formula & symmetry & system & method & remark & result & expt. \\
\hline
Co$_{3}$O$_{4}$ (tricobalt tetroxide) & I4$_{1}$/amd & substitutional In on the Co site (In$_{\mathrm{Co}}$) (4-fold site), on 1 of 12 sublattice sites & PBE & doubtful: the cells may be in different spin or electronic states, so their differences needn't come from the stated change & cell length a 5.788 Å; c lattice constant 8.187 Å; average nearest-neighbor distance at the 4-coordinate dopant site 2.060 Å; change in cell volume per atom 5.811 % & - \\
ZrC & P63/mmc & N substituting for C, 1 in 16 & PBEsol & - & cell length a 3.852 Å; c lattice constant 4.665 Å; average nearest-neighbor distance at the 5-coordinate dopant site 2.259 Å; change in cell volume per atom -0.599 % & - \\
TiC (titanium monocarbide) & P6$_{3}$/mmc & - & PBE & - & cell length a 3.615 Å; c lattice constant 4.292 Å; crystal density 4.095 g/cm^3; average nearest-neighbor distance 2.087 Å; shortest interatomic distance d$_{min}$ 2.087 Å & a = 3.06 Å (hexagonal martensite, deformation-induced martensite); TiC (cubic, Fm-3m): density 4.93 g/cm³ (293 K) \\
zinc-blende GaN & F-43m & Si substituting for Ga, 1 in 16 & PBEsol & - & cell length a 4.495 Å; average nearest-neighbor distance at the 4-coordinate dopant site 1.787 Å; change in cell volume per atom -0.157 % & - \\
GaSc4Al2N7 & I4mm & C substituting for N (site 7 of 7), 7.14% C & PBE & - & cell length a 3.138 Å; c lattice constant 30.27 Å; average nearest-neighbor distance at the 6-coordinate dopant site 2.218 Å; change in cell volume per atom 0.904 % & - \\
In5GaS6 & - & Zn substituting for In (site 2 of 3) in a sheet, 1 in 15 & PBEsol & - & cell length a 6.589 Å; height difference Δz between the highest and lowest atoms 5.107 Å; average nearest-neighbor distance at the 4-coordinate dopant site 2.378 Å; areal strain based on area per atom 0.322 % & - \\
NbW$_{2}$MoSe$_{8}$ & Pmm2 & substitutional Fe on the W site (Fe$_{\mathrm{W}}$) (site 2 of 2), on 1 of 4 sublattice sites & PBE+D3(BJ) & doubtful & cell length a 3.295 Å; b lattice parameter 12.72 Å; c lattice constant 5.699 Å; average nearest-neighbor distance at the 6-coordinate dopant site 2.451 Å; change in cell volume per atom -0.842 % & - \\
buetschliite (K$_{2}$CaC$_{2}$O$_{6}$) & - & - & r2SCAN & - & cell length a 5.394 Å; c lattice constant 17.98 Å & a = 5.38, c = 18.12 Å (diffraction) \\